According to DFT (PBEsol), Mo6GaSb (Pm-3) has a Poisson's ratio (Hill) of 0.288, a polycrystalline longitudinal sound velocity of 6.267 km s⁻¹, an aggregate shear-wave velocity V_S of 3.417 km s⁻¹ and a Debye temperature from elastic constants of 455.0 K.

At the DFT (PBEsol) level, TaNiCu4 (F-43m) shows a Poisson's ratio (Hill) of 0.315, a polycrystalline longitudinal sound velocity of 5.295 km s⁻¹, an aggregate shear-wave velocity V_S of 2.752 km s⁻¹ and a Debye temperature from elastic constants of 398.8 K.

According to WC, Sr2Ge (Fm-3m) has a Poisson's ratio (Hill) of 0.251, a polycrystalline longitudinal sound velocity of 3.754 km s⁻¹, an aggregate shear-wave velocity V_S of 2.164 km s⁻¹ and a Debye temperature from elastic constants of 215.8 K.

At the r2SCAN meta-GGA level, zinc-blende GaN (F-43m) (at 6 GPa) shows a Poisson's ratio (Hill) of 0.280, a polycrystalline longitudinal sound velocity of 7.746 km s⁻¹, an aggregate shear-wave velocity V_S of 4.283 km s⁻¹ and a Debye temperature from elastic constants of 636.6 K. In experiments on GaN (P63mc) at ambient pressure, the Poisson's ratio is 0.183 (298 K), the longitudinal speed of sound is 7.8 km/s (from the single-crystal elastic constants), the transverse speed of sound is 4.444 km/s (single crystal, average of measured single-crystal elastic constants) and the Debye temperature is 600 K (298 K).

At the DFT (PBEsol) level, MgTiCuPt (F-43m) shows a Poisson's ratio (Hill) of 0.340, a polycrystalline longitudinal sound velocity of 4.788 km s⁻¹, an aggregate shear-wave velocity V_S of 2.355 km s⁻¹ and a Debye temperature from elastic constants of 320.7 K.

At the HSE06 hybrid DFT level, CaCu4Tl (F-43m) shows a Poisson's ratio (Hill) of 0.311, a polycrystalline longitudinal sound velocity of 3.781 km s⁻¹, an aggregate shear-wave velocity V_S of 1.981 km s⁻¹ and a Debye temperature from elastic constants of 259.8 K.

According to DFT (PBEsol), TaMoW2 (Fm-3m) has a Poisson's ratio (Hill) of 0.309, a polycrystalline longitudinal sound velocity of 5.199 km s⁻¹, an aggregate shear-wave velocity V_S of 2.733 km s⁻¹ and a Debye temperature from elastic constants of 361.0 K.

According to PET-OMAD-S (machine-learned potential), A15 Mo3Pt has a Poisson's ratio (Hill) of 0.338, a polycrystalline longitudinal sound velocity of 5.503 km s⁻¹, an aggregate shear-wave velocity V_S of 2.725 km s⁻¹ and a Debye temperature from elastic constants of 367.6 K.